When ZnMgO2 [P3m1] is calculated with r2SCAN, the magnetic moment per atom is 0.00 μB per atom. When SiSe (silicon monoselenide) [Cmc2_1] is calculated with G0W0 with spin-orbit coupling, the calculated Eg is 1.37 eV. We ran Boltzmann equation in r²SCAN on Tb2CTe [P6_3/mmc] and found that its proportion of κL due to wave-like phonon tunnelling at 300 K (Boltzmann equation, r2SCAN) is 3.00 % and its r2SCAN Boltzmann-equation mean phonon linewidth relative to frequency at 300 K is 2.40 %. When Rb2TiSi3O9 [P63/m] is calculated with r2SCAN, the aa component of the lattice thermal conductivity tensor at 300 K (BTE with r2SCAN force constants) is 2.37 W/(m K), the r2SCAN lattice thermal conductivity κL in the b direction at 300 K from the phonon Boltzmann equation is 2.37 W/(m K), the lattice thermal conductivity along [001] at 300 K obtained by solving the BTE with r2SCAN force constants is 3.33 W/(m K), the mean free path above which phonons carry half of the heat at 300 K (Boltzmann transport, r²SCAN) is 14.3 nm, the κL (avg., isotopically pure, 300 K, r2SCAN-BTE) is 2.71 W/(m K) and the τ_4ph⁻¹/τ_tot⁻¹ for heat-carrying modes (r2SCAN-BTE, T = 300 K) is 12.8 %. When TlLuTe2 [R-3m] is calculated with r²SCAN+rVV10, the modulus of rigidity (G) is 23 GPa and the modulus of elasticity is 58 GPa. When Ga4In2O9 [P-3c1] is calculated with an optimally tuned hybrid (PBE-based, with a spin-orbit correction), the offset of the lowest direct gap above the band gap, calculated with the optimally tuned hybrid is 0.07 eV. When the AgOsGd2 (001) surface [P4/mmm] is calculated with r2SCAN, the specific surface energy is 0.93 J m⁻². When K2SrTa2O7 [I4/mmm] is calculated with HSE06, the volume is 14.4 Å³ per atom. In the lab, it shows a volume of 14.42 Å³/atom (diffraction). When Ni3Fe2(HPO3)4(SeO3)2·2H2O [P-1] is calculated with r²SCAN+U, the crystallographic density Dx is 3.50 g/cm^3 and the energy relative to the most stable decomposition products is 230 meV per atom. We ran AMSET without the carriers' screening of phonons (r²SCAN's bands fitted to HSE06's, with spin-orbit coupling) on Cu2SiS3 [Cmc2_1] and found that its μh (AMSET, 600 K) is 30 cm² V⁻¹ s⁻¹, its (S²σ)_max for hole doping (AMSET, T = 600 K) is 14.3 μW/(cm K²), its p-type Seebeck coefficient S (10¹⁹ cm⁻³, 600 K, AMSET) is 417 μV K⁻¹, its p-type zT_max at 600 K for an assumed κ_lat is 0.60, its μh (AMSET, 600 K, second-best axis) is 29 cm² V⁻¹ s⁻¹ and its polar optical phonon scattering rate of holes in the pure crystal at 600 K is 59.0 per ps. When Cu3HfTe4 [P-43m] is calculated with r²SCAN+rVV10, the crystallographic density Dx is 7.06 g/cm^3, the energy relative to the most stable decomposition products is 50 meV per atom, the cohesive energy is 4.01 eV atom⁻¹ and the Fermi-level density of states is 0.68 per eV per atom. We ran r²SCAN+U+rVV10 on MoKCs2Br6 [Fm-3m] and found that its maximum on-site magnetic moment is 2.30 Bohr magnetons, its magnetization is 0.00 T and its magnetic energy difference ΔE = E_other − EFM (lowest-energy other order) is -2 meV per magnetic atom.